wurtzite-structure AlN containing 12.5 at.% zinc and 12.5 at.% titanium relative to total cations, zero pressure, one Al36Zn6Ti6N48 SQS, single-domain state by DFT (r2SCAN) (remark: not checked against measurements) -> e33 1.67 C m⁻², e31 -0.57 C m⁻², e15 -0.23 C m⁻², e31,eff of a substrate-clamped thin film -1.21 C m⁻²
a-SiO2 (4.1 OH/nm²), band of the antisymmetric Si-C stretch of CH3 bonded to Si (mixed with the rock of CH3 bonded to Si; skeletal bend at Si bonded to two C, N and O; one mode per cell) at the reacting site before the step O-H* + O-SiMe2(NMe2)* → (O)2SiMe2* + HNMe2 (earlier: SiMe2(NMe2)2 binds at O-H and loses NMe2 as HNMe2), supercell cross-section 1.5 nm² by rev-vdW-DF2 (remark: not checked against measurements; one small patch, and a learned potential made the glass) -> out-of-plane IR intensity per cell 0.0 km/mol
elemental silicon (#227), one-dimensional strain normal to (111), laterally clamped by HSE06 on r²SCAN geometries (remark: not checked against measurements) -> ideal strength under uniaxial strain (estimated at the r2SCAN peak strain) 22.6 GPa
bare Co(0001), reaction MoO2Cl2 → MoO2Cl* + Cl* at a full inhibitor layer of acetic acid (bound by AcOH → C2H3O2* + ½ H2; 6.8 per nm²), 1.47 nm² cell, gas at 10 Pa by transition-state theory on rev-vdW-DF2//r²SCAN+rVV10 (remark: not checked against measurements; from a constrained structure, not a true saddle; the adsorbed precursor is ionized, so this holds only at about one per cell; the product can fall back, so it assumes a further step that takes 1 s; the top may be a constrained point on the way into the layer; with estimated vibrations) -> log10 of the net rate per site in s⁻¹ at 250 °C, ignoring competing reactions -14.4, log10 of the net rate per site in s⁻¹ at 400 °C, ignoring competing reactions -14.2, log10 of the net rate per site in s⁻¹ at 550 °C, ignoring competing reactions -14.0
magnesium-doped ZrO2 in the polar Pca2_1 phase, Mg on 3.12% of cation sites with compensating V_O on 1.56% of O sites, (111) thin film, in-plane biaxial strain +1%, one Zr31MgO63 quasirandom supercell, homogeneous ferroelectric switching with the path passing through the tetragonal polymorph by r²SCAN+rVV10 -> mean anion travel with respect to the cation sublattice 0.516 angstrom, effective charge of an anion over its travel -1.97 e
nickel disilicide (#225), Al replacing Ni by DFT (r2SCAN) (remark: the real crystal may never be dilute in its defects) -> ΔV_rel, 192-site supercell 13.6 Å3, shortest defect–Si distance 2.47 angstrom, Q_Bader(Al), defect atom 2.19 e
β-Si3N4 (P63/m), Mg on Si's site next to Si on N's site, charge +3, C1 but nearly Cs symmetry, atom: the defect's Si, with 4 N as neighbours by DFT (r2SCAN) (remark: may depend on the cell's size and k-points) -> on-site force constant along the stiffest axis (all other atoms fixed) 51.2 eV/Å², intermediate principal value of the onsite force-constant tensor Φii (all other atoms clamped) 35.8 eV/Å², lowest eigenvalue of the single-atom Hessian (all other atoms frozen) 19.7 eV/Å²
clean (010)-oriented NiSi surface (Pnma convention, b shorter than a and c), Al atom (in CH3Al; bonded to C, and to Ni and 2 Si of the surface) of reacted AlHMe2 (split into CH4Al (on Ni and Si) and CH3 (on Si)), surface concentration Γ = 0.89 nm⁻² by PBEsol ΔSCF on r²SCAN+rVV10 geometries (remark: not checked against measurements; the thin slab distorts; the surface is metastable, as it has a lower form; other products may be lower) -> core-level Al 2p3/2 binding-energy shift (relative to Al bonded to H and 2 C in gaseous AlHMe2, after adding the adsorbate-free surface's work function) -2.52 eV
cation-deficient wurtzite ZnO with 4.17% of cation sites vacant to compensate Ge on 4.17% of cation sites, zero pressure, one Zn44Ge2O48 SQS by r²SCAN+rVV10 -> average AIM (Bader) charge of Zn 1.29 e, average AIM (Bader) charge of Ge 2.42 e, average AIM (Bader) charge of O -1.29 e
CaAg (#63), b > c > a by DFT-PBEsol -> unit cell dimension a 4.008 angstrom, b-axis lattice constant 11.173 angstrom, cell length c 4.610 angstrom; vs experimental value: a = 4.058, b = 11.457, c = 4.654 Å (diffraction, on the paper's own axes)
dissociative electron capture by gaseous CHBr2 to give CHBr⁻ and atomic bromine by ωB97M-V//ωB97X-D3(BJ) (remark: not checked against measurements) -> thermochemical threshold at 0 K 1.48 eV
gas-phase reaction Ga(iPr)3 + H2O → Ga(iPr)2(OH) + C3H8 by ωB97M(2)//PBE0-D3(BJ) (remark: not checked against measurements) -> enthalpy of reaction at 298 K -98.5 kJ mol⁻¹
clean Mo(110), reaction C5H13O2Si* → C3H7* + C2H6O2Si* at a full inhibitor layer of trimethoxy(propyl)silane (bound by Si(nPr)(OMe)3 → SiC5H13O2* + CH2O* + ½ H2; 2.0 per nm²), simulation cell cross-section 1.54 nm² by RPBE//r²SCAN+rVV10 (remark: r2SCAN+rVV10 missed its lab check on layers' densities and losses; other bonds change too; the products may lie far above their lowest places) -> reaction energy with products adsorbed 0.67 eV
SrAu2 (#74), r2SCAN-relaxed structure, a < b < c by DFT-PBEsol -> Sharvin conductance per unit area through the (001) plane 0.406 ×10¹⁵ S/m², Sharvin conductance per unit area through the (100) plane 0.426 ×10¹⁵ S/m², Sharvin conductance per unit area through the (010) plane 0.304 ×10¹⁵ S/m², Sharvin conductance per unit area through the (110) plane 0.423 ×10¹⁵ S/m², Sharvin conductance per unit area through the (101) plane 0.426 ×10¹⁵ S/m², Sharvin conductance per unit area through the (011) plane 0.366 ×10¹⁵ S/m²
amorphous In-Ga-Zn oxide (In:Ga:Zn = 1:3:2), O atom (bonded to 1 Ga and 3 Zn; 3.13 Å from the defect) at an O vacancy (charge +2; the missing O was bonded to 1 In, 1 Ga and 2 Zn; nearest metals In at 2.4 Å, Zn at 2.5 Å, Zn at 2.8 Å, Ga at 3.0 Å and Ga at 3.3 Å) by LAK on r²SCAN geometries (remark: such values missed their lab check; a learned potential made the glass) -> ¹⁷O quadrupole coupling C_Q (eQV_zz/h) -2.84 MHz
surface vacancy in fcc Cu(311), bulk-terminated surface by RPBE (remark: the same calculation in r2SCAN missed its lab check on pure metals' adatoms) -> migration energy along [0-11] 0.49 eV, diffusion activation energy EA ∥ [0-11] (formation plus migration) 0.72 eV, Em (⊥ [0-11]) 0.79 eV, defect formation energy plus migration barrier across [0-11] 1.02 eV
CH2C(ads) → CHC(ads) + H(ads) on the Rh(211) surface by optB88-vdW//rev-vdW-DF2 (remark: the same calculation in rev-vdW-DF2 missed its lab check) -> barrier height from the adsorbed reactant to the transition state 0.33 eV
wurtzite zinc(II) oxide (#186), defect pair of Al replacing Zn and a Zn vacancy, charge +1, spin 1, about Cs symmetry, nucleus: O with 3 Zn at 1.89 to 1.91 Å, 3.47 Å from the atom with the most spin by PBEsol on HSE06 geometries -> a_iso(¹⁷O) -4.41 MHz, anisotropic ¹⁷O hyperfine coupling constant b (A∥ = a + 2b) -8.77 MHz, quadrupolar coupling constant χ of oxygen-17 1.63 MHz, Voronoi atomic spin population ρ 0.128 electrons
gaseous Mo(NtBu)2Me2, name: bis(tert-butylimido)dimethylmolybdenum by ωB97M-V//ωB97X-D3(BJ) -> Mo 4d character of the added electron's orbital in the geometry-optimised anion 69 %, N 2p character of the added electron's orbital in the geometry-optimised anion 14 %, H 1s character of the added electron's orbital in the geometry-optimised anion 5 %, C 2p character of the added electron's orbital in the geometry-optimised anion 5 %, root-mean-square (RMS) radius of the orbital occupied by the extra electron in the geometry-optimized anion 1.6 angstrom
aqueous Si(OSiH3)F2-OSiH3 + F⁻ reaction (Si–O cleavage, SiO2 cluster model), 3 additional explicit water molecules, 1 M etchant, associative mechanism by LC-ωPBE-D3(BJ)/SMD//B3LYP-D4 (remark: this method missed its lab check) -> Gibbs free energy of association of the separated reactants into the reactant complex at 25 °C 24.2 kJ mol⁻¹, free energy of intermediate 1 (adduct) at 25 °C with respect to the separated reactants 0.6 kJ mol⁻¹, G_rel(TS2) at 25 °C (Si–O bond making, isolated reactants = 0) 24.6 kJ mol⁻¹, G_rel of intermediate 2 (adduct, 25 °C, reference: reactants at infinite separation) 16.5 kJ mol⁻¹, free energy at 25 °C of the third activated complex (3 hydrogen transfers) with the separated reactants taken as zero 51.9 kJ mol⁻¹, Gibbs free energy change for forming the third intermediate (adduct) from the isolated reactants at 25 °C 38.7 kJ mol⁻¹
OH-terminated amorphous Al2O3 (7.2 OH nm⁻²), surface O atom (bonded to 3 Al; 2.8 Å below the surface's top heavy atom; O-Al 1.74 to 1.84 Å; one of 3 alike) by r²SCAN ΔSCF on r²SCAN+rVV10 geometries (remark: one small patch, and a learned potential made the glass; the surface is metastable, as it has a lower form) -> O 1s XPS binding energy on the vacuum scale with single-line experimental calibration 535.97 eV, O 1s core-level shift with respect to the substrate line -0.06 eV, O 1s XPS shift due to initial-state effects, measured from the substrate's own peak -0.41 eV, final-state contribution to the O 1s core-level shift relative to the substrate peak 0.35 eV
Al/Sb co-substituted anatase TiO2 with 4 Al and 4 Sb on the Ti sublattice per 8 f.u., lowest-energy arrangement identified, zero stress, space group P2/c, ideal anatase setting with a ≤ b, monodomain, clamped (constant-strain) response at 0 K by r²SCAN+rVV10 with PBEsol's Born charges and ε∞ (remark: this method missed its lab check) -> b-axis relative permittivity between −1 and +1 MV/cm 9.23, induced polarization ΔP along b at E = 1 MV/cm 0.73 μC cm⁻², stored energy density U under an electric field of 1 MV/cm along b 0.37 J/cm³
Si2H6 adsorbed on bare amorphous InGaZnO4, coverage 0.86 per nm², intact by r²SCAN+rVV10 in VASP (remark: not checked against measurements; one small patch, and a learned potential made the glass; at best metastable, as a reacted form is lower in r2SCAN+rVV10) -> electronic adsorption energy ΔE_ads, exothermic negative -0.95 eV
oxygen vacancy near the a-HfO2/a-InGa3Zn2O8 interface, d = 0.1 Å from interface 2 into a-HfO2, first shell 2 Hf / 1 In / 1 Zn by TASK (remark: one site in one model; a metastable level in HSE06; not converged with the cell's size; the same calculation in HSE06 missed its lab check) -> Fermi level above the amorphous InGa3Zn2O8 VBM at which charge states +1 and 0 have equal formation energy 1.93 eV
gas-phase electron-impact dissociative ionization e + POCl3 → POCl2⁺ + Cl + 2e by B2GP-PLYP-D3(BJ)//ωB97X-D3(BJ) (remark: not checked against measurements) -> thermochemical threshold at 0 K 12.45 eV
bare W(110), N atom (bonded to 2 C, and to 2 W of the surface) of intact adsorbed imidazole, coverage 0.88 per nm² by RPBE ΔSCF on r²SCAN+rVV10 geometries (remark: not checked against measurements) -> core-level N 1s binding-energy shift (relative to N bonded to 2 C in gaseous imidazole, after adding the adsorbate-free surface's work function) -0.93 eV
clean monoclinic HfO2(-111) surface, one impact of a neutral 5 eV Cl atom, incident along the normal, aimed at a point 0.1 Å from the highest Hf atom, on a line that passes 1.69 Å from O at the top and 0.10 Å from Hf 0.9 Å below the top, slab at 0 K, at the moment of the greatest force on the projectile by DFT (r2SCAN) (remark: not checked against measurements; one trajectory, not a mean) -> system potential energy measured from that of the unperturbed target and the free projectile 3.99 eV
non-crystalline In–Ga–Zn oxide with [In]:[Ga]:[Zn] = 1:1:4, In atom (bonded to 5 O; 3.80 Å from the defect) at an O vacancy holding one H (charge -1; as H on metal; the missing O was bonded to 1 In and 3 Zn; nearest metals Ga at 1.5 Å, In at 1.8 Å, Zn at 2.5 Å, Zn at 2.6 Å and Zn at 3.3 Å) by DFT (r2SCAN) (remark: such values missed their lab check, which had only other elements; a learned potential made the glass; metals trap two of the electrons, and in HSE06 such forms are almost never as stable as charge +1) -> ¹¹⁵In C_Q -52 MHz, asymmetry parameter of the nuclear quadrupole interaction 0.74
gaseous WH2⁻, sextet, anion of: tungsten dihydride by ωB97X-D3(BJ) -> stockholder (Hirshfeld) charge on W -0.43 e, per-atom H Hirshfeld charge -0.28 e, Hirshfeld atomic spin population of tungsten 4.86, Hirshfeld ρs per H atom 0.07
bare Ru(0001), full inhibitor layer of bis(dimethylamino)dimethylsilane (bound by SiMe2(NMe2)2 → SiC6H17N2* + ½ H2), 1.57 nm² cell, 1.9 molecules per nm² by rev-vdW-DF2//r²SCAN+rVV10 (remark: r2SCAN+rVV10 missed its lab check on layers' densities and losses) -> mean ΔE_rxn per molecule -1.12 eV, reaction energy of putting back the most weakly held molecule -0.57 eV
gas-phase dissociation CoCl2(NMe3) → CoCl2 + NMe3 by ωB97M-V//ωB97X-D3(BJ) (remark: not checked against measurements) -> bond dissociation energy (BDE) at 0 K 1.30 eV
CH2CC(a) → CHCC(a) + H(a) step on the C49-TiSi2(021) slab terminated by Si (bulk cell with a < c < b) by RPBE//rev-vdW-DF2 -> barrier height from the adsorbed reactant to the transition state 1.00 eV